First-principles data

| Compound | Space group | System | Theory | V/N [A^3/atom] | measured |
|---|---|---|---|---|---|
| rhombohedral ordered HgS0.2Te0.8 | R3m | - | r²SCAN | 33.6 | - |
| cubic LiIrGa2 | Fm-3m | - | GGA-PBEsol | 13.7 | volume 13.53 Å³/atom (diffraction) |
| HfCo6Ge6 | P6/mmm | -1.6% uniaxial strain along [1-100] | GGA-PBE | 13.1 | - |
| bcc molybdenum | - | - | GGA-PBE | 15.8 | volume 15.58 Å³/atom (diffraction) |
| In | I4/mmm | - | PBE+D3(BJ) | 26.3 | volume 25.49 Å³/atom (diffraction) |
| cubic Co3Mn | Pm-3m | (001) biaxial strain, ε = -0.5% | MEAM (force field) | 11.1 | - |
| trigonal InGaNAs | P3m1 | - | PBE+D3(BJ) | 19.1 | - |
| 4H-tin diselenide | - | (0001) biaxial strain, ε = -4.5% | PBE+D3(BJ) | 24.2 | unstrained SnSe2 (P-3m1): volume 25.73 Å³/atom (diffraction) |
| monoclinic Cu2InAlO4 | C2/m | - | PBEsol+U | 11.7 | - |
| hexagonal ordered NiSe0.5S0.5 | P-6m2 | - | PET-MAD-S 1.6 (machine-learned potential) | 14.2 | - |
| hexagonal ordered Ge0.5Si0.5O2 | P63mc | - | revPBE+D3(BJ) | 19.1 | - |
| trigonal YAlN2 | P3m1 | - | optB88-vdW | 14.5 | - |